DFT results

At the WC level, Li2SOH2 (space group #31) (remark: doubtful: it relaxed to a cell whose proportions differ from the given one's by over 8%) shows a volume of 10.6 Å³ per atom.

As measured, unstrained BP (F-43m) has a volume of 11.68 Å³/atom (diffraction). According to rVV10, BP (space group P-6m2) (-3% uniaxial strain along [1-100]) has a volume of 16.2 Å³ per atom.

According to LC-ωPBE, LaAl4AgS8 (space group #160) has a volume of 20.1 Å³ per atom.

According to PET-OMat-S (machine-learned potential), Ti4ZnAlN2 (space group #187) has a volume of 13.3 Å³ per atom.

According to MACE-MPA-0 (machine-learned potential), Fe4HfSi3 (space group P4/mmm) (-3% biaxial strain in the (001) plane) has a volume of 11.2 Å³ per atom.

According to GGA-PBEsol, ZrTi2Co6Ge3 (space group #71) has a volume of 12.5 Å³ per atom.

According to MACE-MPA-0 (machine-learned potential), La2Ti2GeO9 (space group #12) has a volume of 13.2 Å³ per atom.

According to HSE, SrLaAu2Sn2 (space group #12) has a volume of 27.3 Å³ per atom.

At the rVV10 level, MnGe2SeTe2 (space group P3m1) (remark: not the ground state) shows a volume of 26.1 Å³ per atom.

At the optPBE-vdW level, Ca3Au2 (space group #164) shows a volume of 28.6 Å³ per atom.

According to r²SCAN, SrPb4 (space group I4/mmm) has a volume of 35.5 Å³ per atom.

According to r²SCAN, Au2GaAlSe4 (space group #121) has a volume of 24.4 Å³ per atom.

At the HISS level, HgBe3S2Te2 (space group Cm) shows a volume of 21.6 Å³ per atom.

According to r²SCAN, Hf3TaN4 (space group #25) (+0.75% strain applied along the [100] axis) has a volume of 11.4 Å³ per atom.

According to GGA-PBEsol, InGa2SbAs4 (space group #25) has a volume of 26.6 Å³ per atom.

According to PET-OMAD-S (machine-learned potential), NaLiTeO4 (space group #82) (+0.8% strain applied along the [110] axis) has a volume of 16.8 Å³ per atom.